Calculated properties

Task: estimate the LDA result for La2Se2Po in No. 12.
Answer: average volume per atom 32 Å3/atom

Q: What does LDA give for HfTa2N in No. 129 (at 2 GPa)?
A: The DOS near EF (about ±0.2 eV) is 0.662 states/eV per atom.

As measured, unstrained SiC (cubic 3C zincblende, F-43m) has a band gap of 2.4 eV.
Task: estimate the GFN1-xTB (tight binding) result for 3C-SiC in F-43m (+2.25% shear strain between [110] and [001]).
Answer: calculated VBM–CBM gap 1.9 eV

Task: estimate the HSE06 result for ordered Cs0.5Rb0.5KAuSb in No. 6.
Answer: calculated direct gap Eg,dir 1.637 eV

Task: estimate the PBEsol result for Li2PbCl4 in No. 12.
Answer: formation energy -1.6 eV/atom

Task: estimate the PBEsol result for Hf2InN in R3m.
Answer: lowest optical-branch frequency at the BZ center (negative for an imaginary mode) 78.78 cm⁻¹, phonon-limited basal-plane resistivity at 300 K 18.57 μΩ cm, phonon-limited resistivity along the c axis at 300 K 44.28 μΩ cm, total EPC strength λ 0.325 and electron MFP at 300 K 7.705 nm

Q: What does AM05 give for SrLiBi in P-6m2?
A: The lowest optical-branch frequency at the BZ center (negative for an imaginary mode) is 74.02 cm⁻¹.

Task: estimate the r²SCAN result for Ti2FeIr2PdAl2 in No. 115 (remark: without LO-TO splitting).
Answer: maximum zone-center phonon frequency (no LO-TO splitting) 356 cm⁻¹

Q: What does PBEsol give for HfCu3S4 in No. 121 (on the lattice of TiCu3S4)?
A: The calculated VBM–CBM gap is 0.0 eV.

Q: What does PET-OMAD-S (machine-learned potential) give for Cu3Sc3SiSe8 in No. 81 (remark: without LO-TO splitting)?
A: The maximum zone-center phonon frequency (no LO-TO splitting) is 404 cm⁻¹.

Q: What does LC-ωPBE give for ordered Sc0.75Al0.25N in No. 221 (at 2 GPa)?
A: The calculated direct gap Eg,dir is 6.309 eV.

Q: What does PBEsol give for Ba4CuAuO4Cl2 in No. 12?
A: The one-third of the trace of the high-frequency dielectric tensor is 3.817 and the polarization-averaged long-wavelength refractive index is 1.954.